When PbBi2Se4 [R-3m] is calculated with HSE06 hybrid DFT (remark: without spin-orbit coupling), the calculated energy gap is 0.77 eV. Experiment gives PbBi2Se4 (R-3m) a band gap of 0.32 eV.
When the (210) facet of Dy3SnC [Pm-3m] is calculated with r2SCAN meta-GGA, the workfunction is 3.15 eV.
When BiSb3Te6 [Pm] is calculated with r2SCAN+rVV10, the κ_lat along the a axis at 300 K from the phonon Boltzmann equation in r2SCAN is 1.63 W/m-K, the κ_L along b at 300 K (r2SCAN, phonon BTE) is 1.79 W/m-K, the lattice thermal conductivity along [001] at 300 K obtained by solving the BTE with r2SCAN force constants is 0.56 W/m-K, the cutoff MFP giving half of the total lattice thermal conductivity at 300 K by the BTE with the r2SCAN meta-GGA is 27.8 nm, the isotopically pure average lattice thermal conductivity at 300 K (r2SCAN, BTE) is 1.31 W/m-K and the fractional four-phonon contribution to the inverse lifetime of heat-carrying phonons at 300 K from Boltzmann transport theory at the r2SCAN level is 7.7 %. In experiments on Bi0.5Sb1.5Te3 (alloy, R-3m), the thermal conductivity is 0.7 W/(m K) (single crystal, in the basal plane, 298 K, lattice part, p-type) and the thermal conductivity is 0.9 W/(m K) (along c, 298 K).
When Sc3TaN4 [P6_3/mmc] is calculated with r2SCAN meta-GGA, the bulk elastic modulus is 252 GPa.
When Ti3Ru4Si [P4/mmm] is calculated with r2SCAN meta-GGA, the r2SCAN resistivity of a square wire of width 8 nm at 300 K is 57.3 μΩ-cm.
When TmZr2Pb [Cmcm] is calculated with r2SCAN meta-GGA, the mass density is 9.05 g/cm³, the ΔE vs. competing phases is -14 meV/atom and the D(E_F) is 0.35 per eV per atom.
We ran r2SCAN meta-GGA on BaLaF5 [C2/c] and found that its shear modulus is 17 GPa and its E-modulus is 47 GPa.
When Y3CoO6 [R-3] is calculated with Meep, on r2SCAN with the gap of HSE06, the wire-grid polarizer extinction ratio at 193 nm is 28.6 dB and the 193 nm transmittance as a wire-grid polarizer is 30 %.
We ran r2SCAN+rVV10 on half-Heusler ZrNiSn [F-43m] and found that its κ_lat along the a axis at 300 K from the phonon Boltzmann equation in r2SCAN is 18.45 W/m-K, its κ_L along b at 300 K (r2SCAN, phonon BTE) is 18.45 W/m-K, its lattice thermal conductivity along [001] at 300 K obtained by solving the BTE with r2SCAN force constants is 18.45 W/m-K, its cutoff MFP giving half of the total lattice thermal conductivity at 300 K by the BTE with the r2SCAN meta-GGA is 48.3 nm, its isotopically pure average lattice thermal conductivity at 300 K (r2SCAN, BTE) is 20.54 W/m-K and its fractional four-phonon contribution to the inverse lifetime of heat-carrying phonons at 300 K from Boltzmann transport theory at the r2SCAN level is 4.0 %. In the lab, it shows a thermal conductivity of 8.8 W/(m K) (half-Heusler, 298 K) and a thermal conductivity of 17.2 W/(m K) (half-Heusler, 298 K, annealed one week).
We ran GGA-PBEsol on LiY6Ni2 [Immm] and found that its shear modulus is 16 GPa and its E-modulus is 44 GPa.
When Zn2NiTa2O8 [C2/c] is calculated with r2SCAN meta-GGA, the shear modulus is 58 GPa and the E-modulus is 156 GPa.
We ran HSE06 hybrid DFT on SrGeTeO6 [P312] (temperature: 300) and found that its BTE-calculated κ_latt in the direction of easiest heat flow at 300 K (DFT-HSE06) is 12.65 W/m-K, its HSE06-BTE average κ_lat at 300 K with no isotope scattering is 10.47 W/m-K, its τ_4ph⁻¹/τ_tot⁻¹ for heat-carrying phonons at T = 300 K (HSE06, Boltzmann equation) is 4.5 %, its HSE06 BTE mean free path Λ_50 at 50% thermal conductivity accumulation at 300 K is 36.2 nm, its κ_lat (a axis, 300 K, HSE06 BTE) is 12.65 W/m-K and its κ_L along b at 300 K (BTE, HSE06) is 12.65 W/m-K.
When the (312) facet of Mg4AgZn [I422] is calculated with r2SCAN meta-GGA, the specific surface energy is 0.88 J/m².
When Zn3(AsO4)2 (trizinc diarsenate) [P2_1/c] is calculated with HSE06 hybrid DFT, the average volume per atom is 13.5 Å3/atom. In the lab, it shows a volume of 13.25 Å³/atom (diffraction).
We ran Boltzmann equation in the hybrid HSE06 on RuIn3 [P4_2/mnm] and found that its κ_C/(κ_P + κ_C) at 300 K (phonon BTE, HSE06) is 4.57 %, its ratio of largest to smallest principal lattice thermal conductivity at 300 K from the phonon Boltzmann equation at the HSE06 level is 1.19, its min. principal κ_L (300 K, BTE, HSE06) is 3.80 W/m-K, its average frequency-normalised phonon broadening at 300 K at the HSE06 level is 1.1 % and its κ_l,avg (HSE06, T = 300 K) is 4.29 W/m-K. Experiment gives it a thermal conductivity of 2 W/(m K) (polycrystal, 290 K, steady state).
We ran r2SCAN meta-GGA on the (10-13) facet of PrZnGa [P6_3/mmc] and found that its workfunction is 3.33 eV.